Simulation summary

Calculations on SrSi4O9 [C2] with PBEsol yield a bulk modulus of 149 GPa. Calculations on Ta3Nb2 [R-3m] (cell parameters taken from Ta3Mo2) with PBEsol (remark: without LO-TO splitting) yield a highest zone-center phonon frequency of 208 cm-1. With HSE06, we obtain for LaCu2InO4 [P-3m1] a formation energy of -1.72 eV/atom. In experiments on YInO3 (P63cm), the volume is 13.86 Å³/atom (diffraction). With r2SCAN-L, we obtain for orthorhombic perovskite yttrium indium oxide a volume of 13.0 Å³/atom. With PBEsol, we obtain for HfZrAl [P6_3/mmc] (remark: without LO-TO splitting) a highest zone-center phonon frequency of 301 cm-1. With r2SCAN+rVV10, we obtain for L12 TiPd3 a mean Fermi velocity of 2.311 10⁵ m/s. With r2SCAN-L, we obtain for MgZr2C [R3m] a density of states within about 0.2 eV of the Fermi level of 0.706 states/eV per atom and a mean Fermi velocity of 2.952 10⁵ m/s. With PET-OMat-S (machine-learned potential), we obtain for Ge2BiSbSe5 [Cm] (remark: without LO-TO splitting) a highest zone-center phonon frequency of 199 cm-1. Calculations on Au5Sn [C2] with LDA yield a density of states within about 0.2 eV of the Fermi level of 0.292 states/eV per atom. With PBEsol, we obtain for L12 TiCo3 (-2.4% (111) biaxial strain) a net magnetic moment of 0.08 μB/atom. Calculations on ScZr3 [P4/mmm] with PET-OMat-S (machine-learned potential) yield a formation energy of 0.04 eV/atom. Calculations on ScNiCuZn [F-43m] with PET-OMat-S (machine-learned potential) (remark: without LO-TO splitting) yield a highest zone-center phonon frequency of 256 cm-1.